Formula  Space group  System  Functional  Remark  Result  experimental value
Ni6Al5Ge  Cmmm  -  MACE-MPA-0 (machine-learned potential)  without LO-TO splitting  highest zone-center phonon frequency 335 cm⁻¹  -
WMoSSe2Te  P3m1  biaxially strained by +1% in the (0001) plane  BEEF-vdW  -  energy relative to the unstrained cell 2.421 meV/atom; mean in-plane stress, positive in tension 1.770 GPa  -
BaOsFeO6  P-31m  -  PET-OMat-S (machine-learned potential)  -  volume 15.3 Å³ per atom  -
beta′-TiNi2Al  -  biaxially strained by -1.6% in the (001) plane  MEAM (force field)  -  energy relative to the unstrained cell 2.719 meV/atom; mean in-plane stress, positive in tension -2.800 GPa  -
manganese(III) chloride  R-3  -  rev-vdW-DF2+SOC  -  largest spin moment on one atom 3.671 μB; largest orbital moment on one atom, in size 0.002 μB  -
Al6Se5S  P3m1  P = 1.5 GPa  TASK  -  calculated band gap 1.96 eV  -
Nb2NiPt  P2/m  biaxially strained by +1.5% in the (001) plane  SCAN+rVV10  -  density of states within about 0.2 eV of the Fermi level 0.954 states/eV per atom  -
Mo2Ni  I4/mcm  on the lattice of Nb2Ni  mBEEF  -  density of states within about 0.2 eV of the Fermi level 1.046 states/eV per atom  -
indium(I) bromide  Pm-3m  -  evGW@r²SCAN  -  calculated band gap 2.45 eV  InBr (Cmcm): band gap = 2.13 eV (an indirect exciton gap, at 2 K, by wavelength-modulated absorption, on a single crystal)
Cu3AsSe4  Pmn2_1  in the unit cell of Cu3AsS4  HSE06  -  calculated band gap 0.00 eV  unstrained Cu3AsSe4 (I-42m): band gap = 0.88 eV (298 K)
alpha-tetrathiafulvalene (C6H4S4)  -  P = 6 GPa  r²SCAN+D3(BJ)  -  volume 10.9 Å³ per atom  C6H4S4 (P21/c) at ambient pressure: volume = 14.38 Å³/atom (290 K, diffraction)
RbCl3  R-3m  -  vdW-DF-cx  -  formation energy -1.28 eV per atom  -
Sr2CdGeN  P2_1/m  -  PBEsol  -  lowest optical phonon at the zone centre (negative if imaginary) 36.02 cm⁻¹  -
InAl3P3As  P3m1  in the unit cell of GaAl3P3As  r2SCAN  -  shear modulus (Hill average) 43.22 GPa; Young's modulus (Hill average) 113.7 GPa; elastic constant C11 166.1 GPa; elastic constant C12 78.01 GPa; elastic constant C13 60.34 GPa  -
D022 Mn3Ga  I4/mmm  P = 4 GPa  PBEsol  -  density of states within about 0.2 eV of the Fermi level 1.100 states/eV per atom; mean Fermi velocity 1.977 10⁵ m/s; spin polarisation near the Fermi level 38.41 %; largest spin moment on one atom 1.830 μB; enthalpy relative to the P63/mmc structure -6.05 meV/atom  Mn3Ga (I4/mmm) at ambient pressure: ordered moment = 3 μB (powder, for Mn, neutron diffraction)
Pb5CdSe3Te3  P3m1  -3% biaxial strain in the (11-20) plane  r2SCAN  doubtful  mean electron effective mass 0.20 electron masses  -
TlGa2  I4/mmm  -  r2SCAN  -  formation energy 0.17 eV per atom  -
In5SiS4  I4/m  in the unit cell of Sc5SiS4  rMS-RPBEl  -  calculated band gap 0.00 eV  -
Ta4W5  C2/m  -  r2SCAN  -  volume 16.8 Å³ per atom  -
LaHO2  P2_1/m  -  PBEsol  -  mean electron effective mass 0.53 electron masses  -
Hg8SeTe7  R3m  -  Stillinger-Weber (force field)  -  lowest optical phonon at the zone centre (negative if imaginary) 14.08 cm⁻¹  -
Nb5W4Co  P4/mmm  +3% biaxial strain in the (100) plane, other dimensions held  HSE06  not the ground state; doubtful  calculated band gap 0.00 eV  -
Cs2InBiI6  R-3  -  r2SCAN  -  formation energy -1.20 eV per atom  -
CaLiGa3  I-4m2  -4.5% strain along the [100] axis, no transverse cell relaxation  OFR2  -  density of states within about 0.2 eV of the Fermi level 0.350 states/eV per atom  -
InGa3Tl4Se8  P3m1  -  MACE-MPA-0+D3(BJ) (machine-learned potential)  -  volume 28.2 Å³ per atom  -
Co5Al  P-62m  -  SOGGA11  -  net magnetic moment 1.17 μB per atom  -
C2H5N7O4  P2_1/c  -  DD-PBE0  -  calculated smallest direct gap 4.701 eV  -
ZrSnS2Se2  P3m1  -1.2% biaxial strain in the (0001) plane  GLLB-SC  -  hole mass (harmonic mean over directions) 0.377 m_e  -
C4MnNS5  C2/c  P = 2 GPa  HSE12s  -  calculated band gap 1.60 eV  -
HfZrTi2O8  Cm  -2.4% biaxial strain in the (001) plane, other dimensions held  HSE06  -  calculated band gap 4.38 eV  -
Hf4ZrS8Te2  P3m1  -  HSE06  doubtful: it includes the strain energy of another functional's geometry  formation energy -1.58 eV per atom  -
LiNiC2O6  R-3  -  r2SCAN  doubtful: two programs disagree under PBEsol  largest spin moment on one atom 1.219 μB  -